Simulation summary

- Sr3Ru2O7 (I4/mmm): r2SCAN+DMFT at 600 K, paramagnetic largest instantaneous local moment along one axis by DMFT 1.82 μB, paramagnet's largest lasting local moment along one axis by DMFT 1.17 μB, paramagnet's gap by DMFT 0.0 eV
- wolframite NiWO4: PBEsol+DMFT at 600 K, paramagnetic largest instantaneous local moment along one axis by DMFT 1.89 μB, paramagnet's largest lasting local moment along one axis by DMFT 1.85 μB, gap of the paramagnet by DMFT 3.22 eV [experiment: band gap 3.0 eV (monoclinic wolframite, powder, 300 K, optical absorption)]
- schafarzikite-type NiSb2O4: PBEsol+DMFT at 600 K, paramagnetic largest instantaneous local moment along one axis by DMFT 1.91 μB, paramagnet's largest lasting local moment along one axis by DMFT 1.88 μB, gap of the paramagnet by DMFT 2.91 eV
- LiFeOF2 (C2/c): PBEsol+DMFT at 600 K, paramagnetic largest instantaneous local moment along one axis by DMFT 4.82 μB, paramagnet's largest lasting local moment along one axis by DMFT 4.80 μB, gap of the paramagnet by DMFT 4.24 eV
- CoAs2O6 (P-31m): PBEsol+DMFT at 600 K, paramagnetic largest instantaneous local moment along one axis by DMFT 2.91 μB, paramagnet's largest lasting local moment along one axis by DMFT 2.89 μB, gap of the paramagnet by DMFT 2.8 eV
- Cs2V5O13 (I4mm): PBEsol+DMFT at 600 K, paramagnetic largest instantaneous local moment along one axis by DMFT 1.62 μB, paramagnet's largest lasting local moment along one axis by DMFT 0.89 μB, gap of the paramagnet by DMFT 0.68 eV
- Ca2VO3 (P-3m1): r2SCAN+DMFT at 600 K, paramagnetic largest instantaneous local moment along one axis by DMFT 2.99 μB, paramagnet's largest lasting local moment along one axis by DMFT 2.91 μB, gap of the paramagnet by DMFT 3.4 eV
- Ba3Fe2Ga2Al2O12 (P2_1): PBEsol+DMFT at 600 K, paramagnetic largest instantaneous local moment along one axis by DMFT 4.70 μB, paramagnet's largest lasting local moment along one axis by DMFT 4.67 μB, gap of the paramagnet by DMFT 4.45 eV
- SrNi4O8 (R-3m): PBEsol+DMFT at 600 K, paramagnetic largest instantaneous local moment along one axis by DMFT 1.85 μB, paramagnet's largest lasting local moment along one axis by DMFT 1.78 μB, gap of the paramagnet by DMFT 0.8 eV
- spinel FeCr2S4 (Fd-3m): PBEsol+DMFT at 600 K with a fixed double counting, paramagnetic largest instantaneous local moment along one axis by DMFT 3.33 μB, lasting local moment by DMFT 3.19 μB
- FeSiO3 (C2/c): PBEsol+DMFT at 600 K, paramagnetic largest instantaneous local moment along one axis by DMFT 3.89 μB, paramagnet's largest lasting local moment along one axis by DMFT 3.87 μB, gap of the paramagnet by DMFT 3.29 eV
- thallium jarosite (TlFe3(SO4)2(OH)6): PBEsol+DMFT at 600 K, paramagnetic largest instantaneous local moment along one axis by DMFT 4.75 μB, paramagnet's largest lasting local moment along one axis by DMFT 4.72 μB, gap of the paramagnet by DMFT 3.44 eV
- K3MgCo2F9 (P4/mmm): PBEsol+DMFT at 600 K, paramagnetic largest instantaneous local moment along one axis by DMFT 2.94 μB, paramagnet's largest lasting local moment along one axis by DMFT 2.90 μB, gap of the paramagnet by DMFT 5.28 eV
- orthorhombic Cr2Mo3O12 (Pbcn): r2SCAN+DMFT at 600 K, paramagnetic largest instantaneous local moment along one axis by DMFT 3.00 μB, paramagnet's largest lasting local moment along one axis by DMFT 2.84 μB, gap of the paramagnet by DMFT 2.55 eV
- NaNi3O5 (Pnma): r2SCAN+DMFT at 600 K, paramagnetic largest instantaneous local moment along one axis by DMFT 1.84 μB, paramagnet's largest lasting local moment along one axis by DMFT 1.76 μB
- ZnNi9O10 (P-1): r2SCAN+DMFT at 600 K, paramagnetic largest instantaneous local moment along one axis by DMFT 1.91 μB, paramagnet's largest lasting local moment along one axis by DMFT 1.88 μB, gap of the paramagnet by DMFT 4.59 eV